Relaxed structures from a DFT study of Pd on Nb's site in LiNbO3 (R3c)

They can include metastable forms and reference structures, such as a clean host or a free molecule. Learned potentials proposed many of the starting structures, and made any amorphous part.

A periodic cell (Li38Nb37O114Pd, charge +1, atomic moments summing to 1.7 μB), relaxed in r2SCAN with forces of up to 0.12 eV/Å left:
190
Lattice="7.7065 10.3818 4.6279 12.8441 -1.4831 -4.6279 -5.1376 11.8649 -4.6279" pbc="T T T"
O 8.425 8.982 -7.636
O 6.151 10.49 -7.612
O 8.569 11.718 -7.643
Li 10.306 8.845 -6.995
Li 5.079 8.911 -6.996
Li 7.693 13.348 -6.9
Pd 7.732 10.432 -6.389
Nb 10.285 5.931 -6.241
Nb 2.567 10.387 -6.243
Nb 10.287 14.85 -6.238
O 12.156 3.026 -5.358
O 9.284 4.582 -5.357
O 6.832 5.761 -5.357
O 11.953 5.762 -5.353
O 4.526 7.523 -5.383
O 9.611 7.513 -5.392
O 1.589 9.018 -5.36
O 11.789 9.059 -5.377
O -0.889 10.206 -5.362
O 4.264 10.188 -5.381
O 1.89 11.923 -5.359
O 12.171 11.945 -5.363
O 7.007 11.956 -5.391
O 4.136 13.472 -5.357
O 9.299 13.499 -5.358
O 6.803 14.655 -5.362
O 11.961 14.667 -5.358
O 9.596 16.387 -5.363
O 11.862 17.921 -5.356
O 6.887 9.084 -5.293
O 9.333 10.372 -5.335
Li 5.163 11.842 -4.659
Li 10.272 2.975 -4.618
Li 2.584 7.408 -4.636
Li 7.769 7.388 -4.625
Li 12.839 7.43 -4.626
Li 0.002 11.863 -4.622
Li 10.311 11.96 -4.618
Li 7.707 16.304 -4.618
Li 12.855 16.327 -4.617
Nb 7.686 13.302 -3.967
Nb 10.29 0.015 -3.909
Nb 7.706 4.447 -3.917
Nb 12.839 4.446 -3.91
Nb 0.01 8.887 -3.937
Nb 5.079 8.914 -3.903
Nb 10.298 8.86 -3.911
Nb -2.563 13.36 -3.922
Nb 2.575 13.353 -3.921
Nb 12.86 13.36 -3.922
Nb 10.276 17.789 -3.924
Nb 15.429 17.817 -3.911
O 3.25 6 -3.053
O 8.393 5.998 -3.056
O 6.121 7.554 -3.071
O -1.666 8.7 -3.064
O 8.572 8.736 -3.103
O 13.728 8.713 -3.053
O 5.827 10.441 -3.061
O 10.96 10.426 -3.065
O 8.722 11.953 -3.095
O 0.879 13.165 -3.052
O 6.018 13.158 -3.056
O 11.182 13.174 -3.051
O 8.37 14.86 -3.053
O 8.603 17.607 -3.052
O 10.946 19.346 -3.058
O 8.612 -0.177 -3.041
O 5.817 1.542 -3.044
O 10.958 1.546 -3.043
O 3.559 3.091 -3.045
O 8.699 3.085 -3.044
O 13.832 3.089 -3.038
O 6.03 4.273 -3.043
O 11.159 4.269 -3.042
O 13.524 5.99 -3.039
O 0.997 7.534 -3.041
O 11.257 7.516 -3.035
O 3.433 8.741 -3.037
O 0.66 10.439 -3.04
O 16.095 10.437 -3.036
O -1.617 11.988 -3.027
O 3.551 11.982 -3.045
O 13.844 11.995 -3.041
O 16.312 13.166 -3.04
O -1.88 14.897 -3.046
O 3.246 14.89 -3.041
O 13.545 14.911 -3.045
O 0.996 16.449 -3.044
O 6.122 16.44 -3.048
O 11.285 16.447 -3.039
O 16.411 16.444 -3.044
O 3.461 17.629 -3.041
O 13.76 17.662 -3.027
Li 7.704 1.485 -2.304
Li 0 5.931 -2.301
Li 5.134 5.941 -2.314
Li 10.267 5.922 -2.291
Li 15.417 5.939 -2.305
Li 2.545 10.394 -2.29
Li 7.705 10.386 -2.333
Li 12.849 10.381 -2.311
Li 0.009 14.845 -2.307
Li 5.138 14.829 -2.308
Li 10.271 14.831 -2.319
Li 15.429 14.833 -2.304
Li 7.711 19.272 -2.308
Nb -0.009 2.969 -1.608
Nb 5.134 2.972 -1.607
Nb 10.262 2.979 -1.598
Nb 2.552 7.404 -1.592
Nb 7.698 7.425 -1.621
Nb 12.864 7.412 -1.593
Nb 17.994 7.416 -1.605
Nb 0.006 11.892 -1.617
Nb 5.138 11.873 -1.612
Nb 10.278 11.861 -1.619
Nb 15.418 11.866 -1.602
Nb 2.574 16.331 -1.603
Nb 7.711 16.29 -1.625
Nb 12.867 16.306 -1.61
Nb 5.144 20.778 -1.612
O 1.886 0.069 -0.729
O 4.138 1.607 -0.716
O 1.662 2.785 -0.714
O 6.806 2.791 -0.729
O 4.453 4.512 -0.733
O 9.58 4.517 -0.73
O 1.571 6.045 -0.724
O 6.708 6.064 -0.747
O 11.852 6.056 -0.728
O 4.24 7.247 -0.737
O 9.374 7.249 -0.744
O 14.533 7.247 -0.729
O 1.879 8.955 -0.726
O 7.021 8.965 -0.745
O 12.163 8.955 -0.734
O 17.325 8.951 -0.703
O 4.134 10.51 -0.735
O 9.281 10.503 -0.744
O 14.425 10.504 -0.729
O 19.56 10.499 -0.722
O 1.659 11.688 -0.721
O 6.813 11.69 -0.74
O 11.955 11.68 -0.742
O 17.093 11.682 -0.713
O 4.451 13.405 -0.73
O 9.599 13.399 -0.742
O 14.735 13.41 -0.73
O 6.711 14.946 -0.729
O 1.583 14.961 -0.73
O 11.863 14.971 -0.723
O 4.247 16.14 -0.727
O 9.389 16.128 -0.74
O 7.041 17.844 -0.74
O 1.897 17.868 -0.713
O 4.151 19.426 -0.712
O 1.689 20.594 -0.726
Li 2.568 4.45 0.014
Li 7.698 4.458 0.013
Li 5.137 8.908 0.007
Li 10.275 8.904 0.006
Li 15.426 8.905 0.014
Li 7.71 13.347 0.006
Li 12.844 13.348 0.009
Li 2.57 13.351 0.016
Li 5.151 17.8 0.001
Nb 5.141 5.943 0.703
Nb 10.277 5.941 0.709
Nb 2.574 10.379 0.714
Nb 7.707 10.386 0.701
Nb 12.844 10.385 0.704
Nb 5.142 14.831 0.705
Nb 10.271 14.834 0.704
O 3.462 5.766 1.573
O 5.828 7.48 1.581
O 10.959 7.48 1.582
O 3.564 9.024 1.591
O 8.702 9.027 1.58
O 13.838 9.025 1.588
O 6.032 10.205 1.58
O 11.167 10.211 1.58
O 8.386 11.926 1.582
O 6.129 13.467 1.588
O 8.601 14.654 1.585
O 5.822 16.371 1.591
Li 7.712 7.427 2.328
Li 5.139 11.861 2.332
Li 10.27 11.871 2.322
Li 7.712 10.381 4.617

A periodic cell (Li38Nb37O114Pd, charge +3, atomic moments summing to 1.7 μB), relaxed in r2SCAN:
190
Lattice="7.7065 10.3818 4.6279 12.8441 -1.4831 -4.6279 -5.1376 11.8649 -4.6279" pbc="T T T"
O 8.338 9.009 -7.694
O 5.994 10.371 -7.719
O 8.898 11.615 -7.153
Li 5.003 8.84 -6.998
Li 10.26 8.937 -7.045
Li 7.758 13.49 -6.866
Pd 7.517 10.333 -6.48
Nb 10.303 5.986 -6.268
Nb 2.55 10.372 -6.241
Nb 10.297 14.853 -6.238
O 9.371 10.882 -6.013
O 9.296 4.609 -5.363
O 6.839 5.749 -5.358
O 4.513 7.5 -5.367
O 9.594 7.581 -5.411
O 6.792 8.963 -5.373
O 11.751 9.078 -5.364
O -0.884 10.206 -5.357
O 4.247 10.163 -5.381
O 6.834 11.754 -5.352
O 12.161 11.942 -5.36
O 4.13 13.45 -5.358
O 6.817 14.575 -5.362
O 11.961 14.657 -5.354
O 9.594 16.388 -5.357
O 12.161 3.015 -5.348
O 11.933 5.781 -5.332
O 1.57 9.007 -5.344
O 1.902 11.917 -5.349
O 9.25 13.54 -5.34
O 11.853 17.904 -5.348
Li 10.296 2.991 -4.652
Li 2.575 7.395 -4.645
Li 7.757 7.376 -4.622
Li 12.891 7.418 -4.631
Li 0.09 11.794 -4.623
Li 5.017 11.827 -4.591
Li 10.293 12.005 -4.572
Li 7.7 16.315 -4.614
Li 12.84 16.309 -4.624
Nb -2.268 13.366 -4.127
Nb 7.794 4.451 -3.97
Nb 10.224 0.019 -3.943
Nb 12.843 4.45 -3.909
Nb 10.346 8.764 -3.872
Nb 0.024 8.9 -3.908
Nb 5.07 8.909 -3.899
Nb 2.569 13.355 -3.908
Nb 7.723 13.401 -3.886
Nb 12.857 13.355 -3.917
Nb 10.272 17.763 -3.902
Nb 15.372 17.775 -3.942
O 5.826 1.554 -3.086
O 8.736 3.06 -3.065
O 6.059 4.306 -3.066
O 3.25 6.001 -3.052
O 8.417 5.984 -3.059
O 6.137 7.562 -3.077
O 8.576 8.74 -3.15
O 13.708 8.695 -3.058
O 10.897 10.429 -3.139
O 5.836 10.457 -3.098
O -1.502 11.957 -3.117
O 8.691 11.957 -3.116
O 6.032 13.171 -3.053
O 11.17 13.168 -3.061
O 1.008 16.443 -3.056
O 8.571 -0.178 -3.048
O 11.03 1.433 -2.973
O 3.57 3.088 -3.042
O 13.856 3.094 -3.046
O 11.171 4.222 -3.034
O 13.519 5.984 -3.021
O 0.976 7.526 -3.022
O 11.246 7.452 -2.982
O -1.683 8.739 -3.047
O 3.431 8.738 -3.023
O 0.697 10.433 -3.024
O 16.091 10.43 -3.04
O 3.561 11.989 -3.045
O 13.843 11.989 -3.033
O 0.893 13.184 -3.033
O 16.317 13.163 -3.036
O -1.873 14.868 -3.042
O 3.26 14.894 -3.036
O 8.406 14.882 -2.998
O 13.538 14.904 -3.039
O 6.141 16.433 -3.032
O 11.278 16.43 -3.014
O 16.4 16.463 -3.037
O 3.469 17.627 -3.036
O 8.597 17.603 -3.025
O 13.729 17.64 -3.031
O 10.92 19.335 -3.046
Li 7.709 10.377 -2.351
Li 7.7 1.457 -2.305
Li -0.003 5.911 -2.295
Li 15.419 5.92 -2.309
Li 5.136 6 -2.337
Li 2.561 10.398 -2.273
Li 12.825 10.373 -2.331
Li 5.145 14.833 -2.296
Li 10.294 14.825 -2.273
Li 15.432 14.829 -2.328
Li 0.028 14.858 -2.28
Li 7.704 19.278 -2.297
Li 10.277 5.864 -2.233
Nb 5.245 3.088 -1.722
Nb -0.017 2.946 -1.583
Nb 10.255 2.943 -1.597
Nb 2.554 7.393 -1.592
Nb 7.707 7.425 -1.626
Nb 12.894 7.404 -1.558
Nb 17.958 7.395 -1.617
Nb 10.261 11.846 -1.63
Nb 15.404 11.847 -1.613
Nb -0.008 11.892 -1.611
Nb 5.146 11.876 -1.602
Nb 2.586 16.31 -1.607
Nb 7.693 16.337 -1.57
Nb 12.867 16.287 -1.592
Nb 5.15 20.772 -1.597
O 4.257 1.579 -0.777
O 6.713 6.064 -0.762
O 7.029 8.963 -0.753
O 9.279 10.491 -0.751
O 11.942 11.65 -0.776
O 1.673 20.547 -0.777
O 1.883 0.075 -0.677
O 6.834 2.798 -0.748
O 4.454 4.49 -0.74
O 9.615 4.483 -0.715
O 1.558 6.04 -0.72
O 11.868 6.05 -0.702
O 4.243 7.227 -0.744
O 9.378 7.229 -0.74
O 14.554 7.249 -0.708
O 1.888 8.948 -0.723
O 12.159 8.948 -0.732
O 17.304 8.945 -0.73
O 4.138 10.513 -0.735
O 14.431 10.492 -0.728
O 19.585 10.466 -0.688
O 1.648 11.676 -0.719
O 6.822 11.691 -0.74
O 17.108 11.681 -0.713
O 4.471 13.411 -0.721
O 9.606 13.389 -0.735
O 14.752 13.4 -0.732
O 1.579 14.958 -0.729
O 6.72 14.954 -0.704
O 11.866 14.953 -0.713
O 4.248 16.141 -0.714
O 9.38 16.128 -0.712
O 1.885 17.855 -0.715
O 7.008 17.867 -0.709
O 4.15 19.441 -0.693
O 1.641 2.74 -0.625
Li 12.849 13.317 -0.056
Li 2.548 4.46 0.026
Li 7.721 4.47 0.027
Li 5.134 8.901 -0.007
Li 10.268 8.897 0.012
Li 15.422 8.887 0.026
Li 2.578 13.346 0.004
Li 7.715 13.338 0.02
Li 5.13 17.816 0.012
Nb 5.147 5.933 0.7
Nb 10.288 5.94 0.725
Nb 2.561 10.372 0.709
Nb 7.697 10.379 0.7
Nb 12.838 10.378 0.702
Nb 5.147 14.834 0.725
Nb 10.266 14.832 0.719
O 3.467 5.748 1.577
O 5.818 7.475 1.564
O 10.953 7.482 1.605
O 3.553 9.009 1.581
O 8.705 9.04 1.597
O 13.821 9.022 1.598
O 6.029 10.199 1.575
O 11.165 10.216 1.589
O 8.381 11.924 1.591
O 6.131 13.471 1.619
O 8.617 14.628 1.623
O 5.812 16.392 1.609
Li 10.258 11.867 2.165
Li 7.701 7.433 2.304
Li 5.134 11.844 2.3
Li 7.685 10.289 4.407

A periodic cell (Li38Nb37O114Pd, charge -2, atomic moments summing to 1 μB), relaxed in r2SCAN:
190
Lattice="7.7065 10.3818 4.6279 12.8441 -1.4831 -4.6279 -5.1376 11.8649 -4.6279" pbc="T T T"
Li 7.737 10.413 -9.173
O 8.629 11.802 -7.765
O 8.4 8.945 -7.633
O 6.123 10.525 -7.624
Li 5.208 8.908 -6.875
Li 10.245 8.965 -6.898
Li 7.692 13.292 -6.908
Pd 7.723 10.387 -6.369
Nb 10.274 5.941 -6.241
Nb 2.576 10.375 -6.235
Nb 10.283 14.827 -6.242
O 12.165 3.02 -5.374
O 9.277 4.563 -5.375
O 6.795 5.745 -5.37
O 11.946 5.76 -5.37
O 1.567 9.018 -5.373
O 11.869 9.019 -5.367
O -0.893 10.204 -5.373
O 1.886 11.93 -5.373
O 12.171 11.919 -5.375
O 4.157 13.479 -5.376
O 6.812 14.675 -5.369
O 11.967 14.66 -5.368
O 9.601 16.377 -5.375
O 11.861 17.926 -5.368
O 4.387 7.423 -5.348
O 9.589 7.448 -5.338
O 6.601 8.881 -5.309
O 4.216 10.208 -5.326
O 9.418 10.192 -5.321
O 7.043 11.962 -5.331
O 9.316 13.483 -5.344
Li 5.177 11.843 -4.673
Li 10.258 11.849 -4.667
Li 10.284 2.973 -4.624
Li 2.562 7.428 -4.599
Li 7.692 7.421 -4.647
Li 12.819 7.428 -4.609
Li 0.007 11.859 -4.624
Li 7.718 16.292 -4.616
Li 12.845 16.317 -4.615
Nb 12.888 4.456 -3.952
Nb 5.255 8.886 -3.971
Nb 10.207 8.986 -3.977
Nb 7.666 13.25 -3.978
Nb 10.286 -0.004 -3.904
Nb 7.711 4.458 -3.938
Nb -0.014 8.865 -3.943
Nb 2.585 13.342 -3.936
Nb 12.838 13.344 -3.93
Nb -2.544 13.378 -3.925
Nb 10.258 17.82 -3.945
Nb 15.413 17.81 -3.898
O 5.84 1.543 -3.057
O 10.959 1.553 -3.058
O 3.572 3.078 -3.061
O 8.698 3.093 -3.064
O 13.855 3.089 -3.055
O 6.032 4.274 -3.06
O 11.189 4.273 -3.069
O 13.536 5.999 -3.058
O 0.973 7.519 -3.057
O 11.29 7.572 -3.06
O -1.694 8.721 -3.058
O 3.433 8.659 -3.057
O 0.677 10.421 -3.065
O 16.108 10.446 -3.052
O 13.838 11.983 -3.055
O 0.907 13.172 -3.065
O -1.837 14.926 -3.06
O 3.257 14.889 -3.054
O 8.355 14.894 -3.065
O 13.525 14.88 -3.06
O 11.259 16.442 -3.071
O 16.401 16.422 -3.052
O 8.595 17.626 -3.06
O 10.966 19.346 -3.053
O 8.593 -0.173 -3.049
O 3.253 5.949 -3.026
O 8.396 5.986 -3.046
O 6.114 7.49 -2.972
O 8.585 8.716 -3.022
O 13.755 8.744 -3.038
O 5.822 10.438 -3.018
O 10.98 10.454 -3.026
O -1.564 11.99 -3.049
O 3.557 11.979 -3.045
O 8.706 11.982 -3.021
O 6.007 13.174 -3.032
O 11.168 13.174 -3.047
O 16.303 13.175 -3.049
O 0.995 16.431 -3.04
O 6.108 16.441 -3.046
O 3.46 17.623 -3.045
O 13.729 17.614 -3.05
Li 7.719 1.488 -2.312
Li 0.014 5.93 -2.305
Li 5.136 5.918 -2.287
Li 10.292 5.963 -2.348
Li 15.406 5.951 -2.305
Li 2.584 10.35 -2.346
Li 7.705 10.381 -2.315
Li 12.845 10.389 -2.304
Li 0.018 14.826 -2.307
Li 5.136 14.825 -2.306
Li 10.242 14.826 -2.346
Li 15.401 14.832 -2.31
Li 7.704 19.268 -2.305
Nb 0.016 2.964 -1.609
Nb 5.153 2.972 -1.621
Nb 10.292 2.99 -1.625
Nb 7.696 7.408 -1.603
Nb 12.789 7.425 -1.647
Nb 17.994 7.422 -1.604
Nb 2.612 7.474 -1.649
Nb 0.006 11.85 -1.626
Nb 5.139 11.865 -1.613
Nb 10.284 11.859 -1.61
Nb 15.419 11.864 -1.613
Nb 2.57 16.318 -1.607
Nb 7.726 16.259 -1.649
Nb 12.809 16.314 -1.612
Nb 5.136 20.77 -1.607
O 4.173 1.599 -0.765
O 1.712 2.814 -0.776
O 1.567 6.079 -0.753
O 14.501 7.232 -0.751
O 11.843 14.922 -0.75
O 7.038 17.836 -0.754
O 1.9 0.066 -0.739
O 6.828 2.798 -0.745
O 4.47 4.514 -0.737
O 9.584 4.517 -0.743
O 6.735 6.036 -0.704
O 11.847 6.047 -0.739
O 4.254 7.237 -0.715
O 9.387 7.241 -0.735
O 1.879 8.969 -0.726
O 7.024 8.953 -0.716
O 12.159 8.966 -0.727
O 17.308 8.962 -0.722
O 4.15 10.497 -0.735
O 9.288 10.498 -0.724
O 14.423 10.501 -0.738
O 19.566 10.506 -0.73
O 1.688 11.691 -0.744
O 6.815 11.686 -0.725
O 11.961 11.697 -0.727
O 17.09 11.695 -0.736
O 4.446 13.402 -0.727
O 9.583 13.396 -0.738
O 14.724 13.401 -0.742
O 1.586 14.947 -0.738
O 6.708 14.941 -0.732
O 4.248 16.134 -0.736
O 9.391 16.128 -0.74
O 1.887 17.855 -0.732
O 4.141 19.411 -0.721
O 1.682 20.599 -0.716
Li 7.713 4.442 0.018
Li 2.583 4.485 -0.018
Li 5.139 8.903 0.012
Li 10.277 8.898 0.006
Li 15.403 8.896 -0.003
Li 2.569 13.348 0.005
Li 7.706 13.345 0.004
Li 12.848 13.348 0.004
Li 5.145 17.787 -0.007
Nb 5.145 5.937 0.712
Nb 10.272 5.937 0.696
Nb 2.571 10.388 0.696
Nb 7.71 10.381 0.706
Nb 12.848 10.382 0.704
Nb 5.141 14.825 0.704
Nb 10.276 14.822 0.696
O 3.471 5.781 1.578
O 5.838 7.478 1.591
O 10.958 7.476 1.575
O 3.572 9.03 1.58
O 8.696 9.014 1.584
O 13.827 9.016 1.573
O 6.034 10.214 1.587
O 11.168 10.209 1.578
O 8.401 11.917 1.58
O 6.13 13.462 1.581
O 8.589 14.644 1.56
O 5.828 16.362 1.574
Li 7.714 7.411 2.339
Li 5.141 11.872 2.334
Li 10.29 11.871 2.32

A periodic cell (Li38Nb37O114Pd, atomic moments summing to 0.9 μB), relaxed in r2SCAN:
190
Lattice="7.7065 10.3818 4.6279 12.8441 -1.4831 -4.6279 -5.1376 11.8649 -4.6279" pbc="T T T"
Li 7.713 10.386 -9.233
O 8.396 8.967 -7.621
O 6.142 10.503 -7.631
O 8.589 11.721 -7.629
Li 10.284 8.855 -6.979
Li 5.189 8.904 -6.886
Li 7.691 13.339 -6.898
Pd 7.685 10.42 -6.382
Nb 10.282 5.929 -6.245
Nb 2.569 10.382 -6.237
Nb 10.283 14.841 -6.234
O 12.162 3.028 -5.364
O 9.289 4.577 -5.361
O 6.827 5.754 -5.362
O 11.949 5.773 -5.356
O 4.472 7.464 -5.366
O 9.6 7.506 -5.388
O 1.577 9.016 -5.367
O 6.695 9.046 -5.356
O 11.781 9.062 -5.383
O -0.891 10.209 -5.368
O 1.878 11.926 -5.366
O 12.162 11.937 -5.368
O 6.978 11.951 -5.368
O 4.135 13.475 -5.366
O 9.292 13.492 -5.361
O 6.803 14.651 -5.374
O 11.963 14.663 -5.362
O 9.6 16.386 -5.364
O 11.865 17.916 -5.356
O 4.225 10.216 -5.344
O 9.257 10.331 -5.302
Li 7.71 7.472 -4.688
Li 5.147 11.851 -4.655
Li 10.277 2.98 -4.623
Li 2.599 7.426 -4.616
Li 12.853 7.433 -4.633
Li 0 11.864 -4.628
Li 10.284 11.928 -4.63
Li 7.715 16.289 -4.616
Li 12.856 16.313 -4.616
Nb 5.224 8.924 -3.963
Nb 7.667 13.278 -3.975
Nb 10.279 0.014 -3.917
Nb 7.705 4.463 -3.921
Nb 12.864 4.454 -3.93
Nb 10.288 8.845 -3.908
Nb 0.005 8.879 -3.94
Nb 2.574 13.346 -3.928
Nb -2.577 13.362 -3.912
Nb 12.851 13.352 -3.922
Nb 10.292 17.791 -3.91
Nb 15.411 17.81 -3.9
O 5.818 1.538 -3.051
O 10.96 1.544 -3.055
O 8.704 3.087 -3.059
O 13.848 3.094 -3.053
O 1.002 7.535 -3.054
O 6.153 7.524 -3.051
O -1.678 8.704 -3.069
O 3.491 8.697 -3.064
O 8.598 8.73 -3.058
O 13.728 8.713 -3.052
O 10.95 10.426 -3.079
O 8.709 11.951 -3.085
O 0.877 13.165 -3.057
O 11.173 13.171 -3.051
O 8.359 14.856 -3.061
O 13.541 14.891 -3.05
O 6.124 16.436 -3.052
O 8.611 17.61 -3.053
O 8.602 -0.174 -3.049
O 3.559 3.076 -3.048
O 6.034 4.274 -3.044
O 11.181 4.27 -3.05
O 3.261 5.969 -3.042
O 8.412 5.985 -3.041
O 13.533 5.995 -3.037
O 11.263 7.508 -3.034
O 0.662 10.433 -3.044
O 5.82 10.449 -3.016
O 16.1 10.436 -3.039
O -1.622 11.986 -3.032
O 3.547 11.987 -3.038
O 13.842 11.987 -3.045
O 6.006 13.17 -3.045
O 16.31 13.173 -3.037
O -1.875 14.899 -3.048
O 3.246 14.89 -3.05
O 0.997 16.44 -3.042
O 11.278 16.421 -3.044
O 16.404 16.436 -3.046
O 3.463 17.627 -3.039
O 13.741 17.622 -3.046
O 10.973 19.336 -3.039
Li 7.702 1.488 -2.311
Li 0.021 5.937 -2.305
Li 5.146 5.938 -2.314
Li 10.281 5.917 -2.291
Li 15.421 5.933 -2.301
Li 2.585 10.356 -2.335
Li 7.708 10.379 -2.326
Li 12.842 10.376 -2.32
Li 0.006 14.84 -2.308
Li 5.135 14.829 -2.311
Li 10.251 14.813 -2.332
Li 15.418 14.833 -2.302
Li 7.709 19.266 -2.309
Nb -0.008 2.965 -1.607
Nb 5.132 2.965 -1.607
Nb 10.266 2.979 -1.616
Nb 2.606 7.447 -1.634
Nb 7.702 7.411 -1.612
Nb 12.872 7.405 -1.589
Nb 17.997 7.411 -1.6
Nb 0.007 11.883 -1.621
Nb 5.14 11.875 -1.601
Nb 10.274 11.852 -1.624
Nb 15.414 11.864 -1.603
Nb 2.572 16.323 -1.602
Nb 7.718 16.274 -1.632
Nb 12.844 16.3 -1.6
Nb 5.138 20.776 -1.603
O 11.953 11.67 -0.754
O 1.878 0.068 -0.727
O 4.14 1.606 -0.719
O 1.664 2.789 -0.715
O 6.809 2.792 -0.737
O 4.458 4.51 -0.73
O 9.587 4.512 -0.733
O 6.727 6.049 -0.726
O 1.579 6.085 -0.741
O 11.864 6.051 -0.726
O 4.265 7.242 -0.73
O 9.388 7.237 -0.738
O 14.542 7.249 -0.722
O 12.16 8.948 -0.736
O 17.319 8.949 -0.708
O 1.899 8.971 -0.74
O 7.025 8.954 -0.731
O 4.141 10.513 -0.722
O 9.28 10.495 -0.739
O 14.428 10.498 -0.73
O 19.562 10.496 -0.725
O 1.654 11.691 -0.716
O 6.815 11.694 -0.726
O 17.095 11.683 -0.723
O 4.445 13.414 -0.723
O 9.591 13.387 -0.745
O 14.733 13.402 -0.729
O 6.712 14.942 -0.725
O 11.861 14.934 -0.73
O 1.584 14.953 -0.732
O 4.249 16.14 -0.73
O 9.394 16.119 -0.744
O 7.04 17.836 -0.748
O 1.893 17.862 -0.722
O 4.146 19.423 -0.709
O 1.688 20.592 -0.72
Li 7.704 4.446 0.015
Li 2.57 4.472 -0.004
Li 5.144 8.908 0.005
Li 10.273 8.896 0.004
Li 15.426 8.906 0.02
Li 7.711 13.343 0.005
Li 12.846 13.334 0.007
Li 2.569 13.351 0.017
Li 5.147 17.797 -0.004
Nb 5.142 5.937 0.709
Nb 10.275 5.941 0.709
Nb 2.575 10.376 0.713
Nb 7.709 10.378 0.706
Nb 12.842 10.376 0.702
Nb 5.138 14.828 0.707
Nb 10.276 14.825 0.702
O 3.468 5.77 1.58
O 5.833 7.475 1.592
O 10.958 7.477 1.587
O 3.563 9.019 1.594
O 8.7 9.016 1.582
O 13.833 9.015 1.572
O 6.031 10.203 1.584
O 11.164 10.21 1.58
O 8.391 11.919 1.586
O 6.125 13.463 1.59
O 8.599 14.643 1.579
O 5.825 16.369 1.593
Li 7.714 7.416 2.331
Li 5.14 11.858 2.325
Li 10.273 11.864 2.324
